Simulation summary

When tetragonal K2TeBr4 in I4/mmm, No. 139 is calculated with DFT-PBEsol, the formation energy is -1.24 eV per atom.
We ran DFT-r2SCAN on SnGe2Si5 in I-42m and found that its mean electron effective mass is 0.28 electron masses.
When the (100) surface plane of tetragonal SnMgNa2Se4 in I-4, No. 82 (10.3 Å film) is calculated with DFT-r2SCAN, the computed smallest direct gap is 2.103 eV.
We ran r²SCAN+rVV10 on the (10-10) surface plane of hexagonal Ni5Mo in P-62m, No. 189 (15.1 Å film) and found that its density of states within about 0.2 eV of the Fermi level is 1.127 states/eV per atom.
We ran MS1 on a neutral Nb vacancy (site 3 of 5) in TiNb14Al in P4/mmm (32-atom cell) and found that its density of states within about 0.4 eV of the Fermi level is 1.202 states/eV per atom.
We ran DFT-PBEsol on Cd substituting for Pt in L12 Pt3In in Pm-3m (1 in 24) and found that its substitution energy is -0.12 eV.
We ran HSE12 on a (100) film of Ir2CoNi (about 7 Å thick) and found that its net magnetic moment is 0.84 μB per atom.
When MnCo2Bi3S6 in C2/m is calculated with DFT-HSE06 (remark: doubtful), the volume is 20.5 Å³ per atom.
We ran DFT-r2SCAN on the (110) surface plane of monoclinic Ga2Ba3 in C2/c, No. 15 (18.4 Å film) and found that its work function is 2.22 eV.
We ran HISS on the (001) surface plane of tetragonal BiLa2Te in I41/amd, No. 141 (9.7 Å film) (remark: doubtful) and found that its density of states within about 0.2 eV of the Fermi level is 0.333 states/eV per atom.
When cubic BiAgSr in F-43m, No. 216 is calculated with r²SCAN+D3(BJ), the volume is 29.8 Å³ per atom. When BiAgSr (P63/mmc) is measured, the volume is 29.10 Å³/atom (diffraction).
When trigonal NiFe2Mn in P3m1, No. 156 is calculated with MACE-MPA-0 (machine-learned potential), the elastic constant C44 is 55.32 GPa, the Poisson's ratio (Hill average) is 0.280, the longitudinal speed of sound in a polycrystal is 5.307 km/s, the transverse speed of sound in a polycrystal is 2.935 km/s and the elastic Debye temperature is 437.0 K.